Crystal; Space group; Case; Functional; Remark; Result; measured
Cs2KInCl6; R-3; -; DFT-PBEsol; doubtful: the cell is unstable against strain in DFT; "elastic constant C11 20.93 GPa; elastic constant C12 20.87 GPa; elastic constant C13 13.76 GPa; elastic constant C33 23.09 GPa; elastic constant C44 -0.57 GPa"; -
Hf2ZrTiN4; P-6m2; -; DFT (r2SCAN); -; "resistivity from phonons at 300 K (in the basal plane) 40.97 μΩ cm; resistivity from phonons at 300 K (along c) 13.88 μΩ cm; electron-phonon coupling constant λ 0.458; electrons' mean free path at 300 K 6.655 nm"; -
cubic beryllium telluride; F-43m; -; GFN1-xTB (tight binding); without LO-TO splitting; highest zone-center phonon frequency 629 cm-1; BeTe (F-43m): highest zone-centre phonon = 461 cm⁻¹ (film, Raman scattering)
tetragonal WMoVCrC2; P4mm; -; PBEsol+DMFT; -; "largest lasting moment of a d shell in the paramagnet 0.116 μB; largest instantaneous moment of a d shell 1.902 μB; mass enhancement of the quasiparticles 1.153"; -
tetragonal Ba2ZnTe2F2; P-4m2; -; DFT (r2SCAN); -; lowest optical phonon at the zone centre (negative if imaginary) 62.93 cm⁻¹; -
cubic intermetallic Ta3Ni; Pm-3n; -; MS-B86bl; -; calculated band gap 0.00 eV; -
CsRbAu2F8; Imm2; -; DFT-PBEsol; -; formation energy -1.77 eV/atom; -
monoclinic zirconium vanadium tungsten nitride Zr4VWN6; C2/m; -; DFT (r2SCAN); not the ground state; volume 11.3 Å³/atom; -
tetragonal CaCo2Si2N; I4/mmm; -; DFT-PBEsol; without LO-TO splitting; highest zone-center phonon frequency 966 cm-1; -
B19 nitinol; Pmma; -; hybrid DFT (HSE06); -; lowest optical phonon at the zone centre (negative if imaginary) 98.50 cm⁻¹; -
BaHgSe2; Amm2; -; DFT-PBEsol; -; "hole mass (harmonic mean over directions) 0.689 m_e; shear modulus (Hill average) 16.17 GPa; Young's modulus (Hill average) 42.09 GPa; Poisson's ratio (Hill average) 0.301; longitudinal speed of sound in a polycrystal 2.894 km/s"; -
orthorhombic tantalum disilicide; Cmcm; -; DFT (LDA); -; density of states within about 0.2 eV of the Fermi level 0.400 states/eV per atom; -
hexagonal strontium iron gold phosphide Sr2FeAuP2; P-6m2; -; hybrid DFT (HSE06); not the ground state; largest spin moment on one atom 3.184 μB; -
Cs3K3BrCl2I3; Cm; -; DFT-PBEsol; -; "transverse speed of sound in a polycrystal 1.340 km/s; elastic Debye temperature 127.4 K"; -
monoclinic BiSbSTeSe; Cm; under biaxial strain of +2% in the (100) plane; rVV10; -; volume 30.9 Å³/atom; -
orthorhombic intermetallic WRuCoNi; Pmmm; biaxially strained by +3% in the (001) plane, cell otherwise fixed; WC; -; net magnetic moment 0.18 μB/atom; -